Simulation summary

DFT (r2SCAN) run on Al7Ta16SbO48 [Fmmm] finished: volume per atom = 10.8 A^3/atom
DFT (r2SCAN) run on NiTi6N4 [Cmcm] finished: volume per atom = 10.9 A^3/atom
r2SCAN+rVV10 run on LiZr2(PO4)3 [P21/c] finished: volume per atom = 13.5 A^3/atom [lab value: volume = 13.55 Å³/atom (diffraction)]
r2SCAN+rVV10 run on CsDy2Ag3Te5 [Cmcm] finished: volume per atom = 30.8 A^3/atom [lab value: volume = 30.92 Å³/atom (293 K, diffraction)]
r2SCAN+rVV10 run on MgSnF6 [R-3] finished: volume per atom = 12.7 A^3/atom
DFT (r2SCAN) run on Sc3HfO6 [P21/m] finished: volume per atom = 11.0 A^3/atom
hybrid DFT (HSE06) run on ordered CuIn0.5Al0.5Se2 [I-4] finished: volume per atom = 23.4 A^3/atom
HSE06+D3 run on ordered GaSb0.75As0.25 [P-43m] finished: volume per atom = 26.2 A^3/atom
DFT (r2SCAN) run on MnP-type RhSi finished: volume per atom = 13.7 A^3/atom [lab value: RhSi (P21/c): volume = 13.04 Å³/atom (diffraction)]
DFT (r2SCAN) run on Ag16RuTa15O48 [R-3] finished: volume per atom = 12.1 A^3/atom
DFT (r2SCAN) run on MoCoB2 [Pnma], non-spin-polarized finished: volume per atom = 9.0 A^3/atom
DFT (r2SCAN) run on NbReSi [Pnma], non-spin-polarized finished: volume per atom = 15.2 A^3/atom
DFT (r2SCAN) run on RbPbAsO4 [Pnma] finished: volume per atom = 17.6 A^3/atom
DFT (r2SCAN) run on BaMgO2 [Cmcm] finished: volume per atom = 15.7 A^3/atom
r2SCAN+rVV10 run on Ra3Sb2O [Cmcm] finished: volume per atom = 36.9 A^3/atom
r2SCAN+U run on Sr5Cr3O12F [P63] finished: volume per atom = 15.2 A^3/atom
hybrid DFT (HSE06) run on tialite (Al2TiO5) finished: volume per atom = 10.1 A^3/atom
r2SCAN+rVV10 run on VSi7As8S8 [P1] finished: volume per atom = 23.1 A^3/atom
r2SCAN+rVV10 run on PbGe3S4 [Pm] finished: volume per atom = 22.1 A^3/atom
r2SCAN+rVV10 run on CaTe3O8 [C2/c] finished: volume per atom = 13.2 A^3/atom [lab value: volume = 13.37 Å³/atom (diffraction)]
DFT (r2SCAN) run on Ni3RhGa4 [R3] finished: volume per atom = 12.8 A^3/atom
DFT (r2SCAN) run on Ti2TcAl [Fm-3m] finished: volume per atom = 15.3 A^3/atom
r2SCAN+rVV10 run on ordered CuGa0.5Al0.5S2 [I-4] finished: volume per atom = 18.3 A^3/atom
DFT (r2SCAN) run on Sc2AsSe [R-3m] finished: volume per atom = 20.5 A^3/atom